Simulation summary

tetragonal Pt2AuHg3 (space group P4/mmm, no. 123), 3 GPa | DFT-HSE06 | theoretical VBM–CBM gap 0.00 eV
tetragonal Zn2Pb3Te5 (space group I-4m2, no. 119) | B3PW91 | theoretical VBM–CBM gap 1.11 eV
trigonal InGa5P3As3 (space group P3m1, no. 156) | HSE12 | theoretical VBM–CBM gap 1.36 eV
Mg2ZnI6 (space group C2/m) | HSE06+D3 | theoretical VBM–CBM gap 3.37 eV
Ca3GeO (space group Imma), +2.25% biaxial strain in the (001) plane, other dimensions held | WC (remark: doubtful: the gap is so narrow that the bands may be crossed or inverted) | theoretical VBM–CBM gap 0.10 eV [lab value: unstrained Ca3GeO (Imma): band gap 0.8 eV (powder, diffuse reflectance)]
Bi2O2S (space group Pnnm) | DFT-HSE06 | theoretical VBM–CBM gap 1.60 eV
Mg4CdO5 (space group I4/m), on the lattice of Mg4ZnO5 | DFT-r2SCAN | theoretical VBM–CBM gap 3.51 eV
monoclinic LuBS3 (space group C2/m, no. 12) | B3LYP+SOC | theoretical VBM–CBM gap 2.81 eV
rhombohedral SrLaPS (space group R3m, no. 160) | TM | theoretical VBM–CBM gap 0.89 eV
Sc2InAl2N5 (space group R-3m), -3.6% biaxial strain in the (0001) plane, other dimensions held | DFT-r2SCAN | theoretical VBM–CBM gap 1.00 eV
rhombohedral TiTa4 (space group R-3m, no. 166), -2.4% isotropic strain within the (0001) plane | DFT-r2SCAN | theoretical VBM–CBM gap 0.00 eV
ZrSi3CGe3 (space group Pmm2) | DFT-HSE06 | theoretical VBM–CBM gap 0.00 eV